{"compound": "Cu3YLa2O6", "space_group": "C2/m", "method": "GGA-PBEsol", "theoretical band gap [eV]": 2.44}
{"compound": "AlInCuLiTe4", "space_group": "I-4", "system": "+1% uniaxial strain along [110]", "method": "r²SCAN", "E_strained − E_unstrained [meV atom⁻¹]": 0.472, "uniaxial stress (tension positive) [GPa]": 0.496}
{"compound": "V2Ta2CN", "space_group": "P-3m1", "method": "vdW-DF3-opt1", "E_f [eV/atom]": -0.81}
{"compound": "CaTe", "space_group": "P63/mmc", "method": "GGA-PBEsol", "volume per atom [Å³ per atom]": 31.6, "measured": "CaTe (Fm-3m): volume = 31.93 Å³/atom (diffraction)"}
{"compound": "Ti2WIn", "space_group": "P4/mmm", "system": "+2% uniaxial strain along [110]", "method": "optB86b-vdW", "volume per atom [Å³ per atom]": 17.4}
{"compound": "Al2Se2Te", "space_group": "I41md", "method": "GGA-PBEsol", "remark": "doubtful", "conduction-band effective mass [mₑ]": 0.38}
{"compound": "Al2Ga2N3P", "space_group": "P3m1", "system": "at 5 GPa", "method": "r²SCAN", "mean density of states in a window of roughly ±0.2 eV centred on E_F [states/eV per atom]": 0.048}
{"compound": "SiGeO4", "space_group": "P1", "system": "at 2 GPa", "method": "DD-PBE0+SOC", "theoretical minimum direct band gap [eV]": 8.696}